DFT results

- K2SeS (space group P63mc), +3% biaxial strain in the (0001) plane: r2SCAN meta-GGA (remark: without LO-TO splitting) highest zone-center phonon 359 cm-1
- InAlSi2 (space group P4/mmm): r2SCAN meta-GGA (remark: without LO-TO splitting) highest zone-center phonon 338 cm-1
- K3RbI4 (space group Cmmm): r2SCAN meta-GGA (remark: without LO-TO splitting) highest zone-center phonon 122 cm-1
- NbNiCo4 (space group F-43m), at the lattice parameters of NbIrCo4: PET-OMat-S (machine-learned potential) (remark: without LO-TO splitting) highest zone-center phonon 352 cm-1
- TiGe2O6 (space group P-31m): r2SCAN meta-GGA (remark: without LO-TO splitting) highest zone-center phonon 769 cm-1
- Cu3Au-type Pt3In: PET-OMat-S (machine-learned potential) (remark: without LO-TO splitting) highest zone-center phonon 175 cm-1
- CaTiIr (space group P4/nmm): DFT (PBEsol) (remark: without LO-TO splitting) highest zone-center phonon 288 cm-1
- Mg3In2O6 (space group R3m): PET-MAD-S 1.6 (machine-learned potential) (remark: without LO-TO splitting) highest zone-center phonon 704 cm-1
- Pb4Mg2S3Se3 (space group C2/m): r2SCAN meta-GGA (remark: without LO-TO splitting) highest zone-center phonon 238 cm-1
- RbYRuH6 (space group F-43m), at the lattice parameters of KYRuH6: r2SCAN meta-GGA (remark: without LO-TO splitting) highest zone-center phonon 1815 cm-1
- wurtzite InP (space group P63mc), +0.75% uniaxial strain along [1-100]: GFN1-xTB (tight binding) (remark: without LO-TO splitting) highest zone-center phonon 335 cm-1 [measured: unstrained InP (zinc blende (B3), F-43m): highest zone-centre phonon 306.9 cm⁻¹ (confocal micro-Raman)]
- Mn3Si (space group P63/mmc), at the lattice parameters of Mn3Ge: HSE06 hybrid DFT (remark: doubtful; without LO-TO splitting) highest zone-center phonon 230 cm-1
- Cd3ZnSe3Te (space group Cm), at a pressure of 3 GPa: DFT (PBEsol) (remark: without LO-TO splitting) highest zone-center phonon 216 cm-1
- NbGeP (space group P4/nmm): r2SCAN meta-GGA (remark: without LO-TO splitting) highest zone-center phonon 370 cm-1
- BSe (space group R-3m): rev-vdW-DF2 (remark: without LO-TO splitting) highest zone-center phonon 1027 cm-1
- Hf4O (space group Pm-3m): MACE-MPA-0 (machine-learned potential) (remark: without LO-TO splitting) highest zone-center phonon 367 cm-1